O5Te2Zn (space group No. 60); r2SCAN; bulk modulus B: 71 GPa
AlAs3GaIn (space group No. 156); PET-MAD-S 1.6+D3(BJ) (machine-learned potential) (remark: without LO-TO splitting); ω_max(Γ): 368 cm-1
WS2 (tungsten disulfide) (space group No. 194), using the WSe2 cell parameters; r2SCAN; calculated electronic band gap: 0.72 eV; vs experiment: unstrained WS2 (2H, P63/mmc): band gap = 1.35 eV (bulk)
BaSrRu2O6 (space group Imm2), +3% uniaxial strain along [010]; PBEsol; D(E) averaged from about 0.2 eV below to about 0.2 eV above EF: 0.544 states/eV per atom; spin polarization near the Fermi level: -12.42 %; highest spin magnetic moment among all atomic sites: 1.113 Bohr magnetons; energy relative to the unstrained structure: 7.964 meV per atom; applied uniaxial stress (σ > 0 for tension): 6.473 GPa
GeSe (germanium selenide), 2D sheet; PET-OMAD-S (machine-learned potential); average in-plane Young's modulus of the sheet: 38.19 N/m
perovskite NaSbO3 (space group Pnma), started as Pna21; LDA; calculated electronic band gap: 1.57 eV; vs experiment: NaSbO3 (ilmenite, R-3): band gap = 3.6 eV
AgAu3Pd2 (space group No. 12); r2SCAN; calculated electronic band gap: 0.00 eV
AlNbO6Pb2 (space group No. 107), Amm2 ordering, 100% unlike pairs; PBE; total energy with respect to the Pmm2-ordered phase: -8.396 meV per atom; G_VRH: 86.81 GPa; Young's modulus (Voigt–Reuss–Hill average): 222.4 GPa; frequency of the highest optical mode at Γ in the computed cell: 775.3 cm-1; Poisson's ratio νH in the Hill approximation: 0.281; polycrystalline longitudinal sound velocity: 5.804 km s⁻¹
AlGa2In3Sb6 (space group No. 5); PET-OMat-S (machine-learned potential); G_VRH: 21.55 GPa; Young's modulus (Voigt–Reuss–Hill average): 54.86 GPa
Co2Zr (space group No. 227); PBEsol; average volume per atom: 13.1 Å³ per atom; vs experiment: volume = 13.89 Å³/atom (diffraction)
SrTiO3 (strontium titanate) (space group No. 38), using the BaTiO3 cell parameters; SCAN; electron effective mass: 0.80 m_e; vs experiment: SrTiO3 (Pm-3m): electron mass = 1.5 mₑ (a cyclotron mass, at a low temperature, by quantum oscillations, on electron-doped single crystals)
CN3Ti4 (space group No. 12), under uniaxial strain of +0.8% in the [100] direction; LAK; D(E) averaged from about 0.2 eV below to about 0.2 eV above EF: 0.349 states/eV per atom
SSe3Ti2, 2D sheet, -1.5% in-plane uniaxial strain perpendicular to the shortest lattice vector; r2SCAN; workfunction: 5.41 eV
B2 AlRu (space group Pm-3m); revTPSS; D(E) averaged from about 0.2 eV below to about 0.2 eV above EF: 0.791 states/eV per atom; mean magnitude of the group velocity on the Fermi surface: 5.566 10⁵ m/s
SSeZn2 (space group No. 115), biaxial ε∥ = -2.4%, (001) plane; PBEsol (remark: without LO-TO splitting); ω_max(Γ): 298 cm-1
GePd6Si2 (space group No. 174), under an applied pressure of 3 GPa; r2SCAN; D(E) averaged from about 0.2 eV below to about 0.2 eV above EF: 0.218 states/eV per atom